HfCr$_2$Ga$_4$ [I4/mmm, #139] by DFT-r2SCAN → largest spin moment within a sphere 2.97 μB
Co$_2$P [Pm, #6] by DFT-r2SCAN → largest spin moment within a sphere 1.22 μB
VCrAs4 [Cm] by DFT-r2SCAN → largest spin moment within a sphere 2.19 μB
V6Cr3Mn [P21/m] by DFT-r2SCAN → largest spin moment within a sphere 2.12 μB
CrSbF$_4$ [Pmn2$_1$, #31] by r²SCAN+U → largest spin moment within a sphere 2.75 μB, best other order less best altermagnet -30 meV per magnetic atom
Zr$_2$Zn$_3$ [Cmcm, #63] by DFT-r2SCAN → largest spin moment within a sphere 0.26 μB
GdScO3 [Imma] by DFT-r2SCAN → largest spin moment within a sphere 6.84 μB
PuHBr$_2$ [P6$_3$/mmc, #194] by r²SCAN+rVV10 → largest spin moment within a sphere 4.31 μB
Ti$_2$MoS$_4$ [C2/m, #12] by DFT-r2SCAN → largest spin moment within a sphere 1.31 μB
TaCrB$_3$ [Cmcm, #63] by DFT-r2SCAN → largest spin moment within a sphere 1.62 μB
RbRhUSe$_3$ [Cmcm, #63] by r²SCAN+rVV10 → largest spin moment within a sphere 1.61 μB, best other order less best altermagnet -16 meV per magnetic atom
AgFeV2O7 [P-1] by r²SCAN+U → largest spin moment within a sphere 3.98 μB
TlCoZrSe$_3$ [P2$_1$/m, #11] by r²SCAN+rVV10 → largest spin moment within a sphere 1.82 μB
Ba2AlMoO6 [I4/mmm] by r²SCAN+U → largest spin moment within a sphere 0.52 μB
YSc$_7$ [Immm, #71] by DFT-r2SCAN → largest spin moment within a sphere 0.54 μB
Na$_3$OsO$_5$ [P3$_1$21, #152] by DFT-r2SCAN → largest spin moment within a sphere 0.35 μB
Pd$_2$AuF$_8$ [C2/m, #12] by DFT-r2SCAN → largest spin moment within a sphere 0.52 μB
NaCeNiF6 [P-31c] by r²SCAN+U → largest spin moment within a sphere 1.75 μB
Mn$_2$PdS$_4$ [C2/m, #12] by DFT-r2SCAN → largest spin moment within a sphere 3.60 μB
CsFeMo2O8 [P-3] by r²SCAN+U → largest spin moment within a sphere 4.05 μB
K$_2$MnPO$_3$F$_4$ [P2$_1$/c, #14] by r²SCAN+U → largest spin moment within a sphere 3.28 μB, mean spin splitting in the top 1 eV of filled states 0.001 eV, mean spin splitting in the bottom 1 eV of empty states 0.00 eV, best other order less best altermagnet 0.0 meV per magnetic atom
Ni2In-type MnCoSi by DFT-r2SCAN → largest spin moment within a sphere 3.28 μB, best other order less best altermagnet -41 meV per magnetic atom [lab value: MnCoSi (Pnma): ordered moment 2.6 μB (for Mn, at 4.2 K, by neutron diffraction)]
Rb$_3$NaNp$_2$Te$_6$ [C2/m, #12] by r²SCAN+rVV10 → largest spin moment within a sphere 3.29 μB
Tl$_3$YU$_2$Se$_6$ [C2/m, #12] by r²SCAN+rVV10 → largest spin moment within a sphere 2.61 μB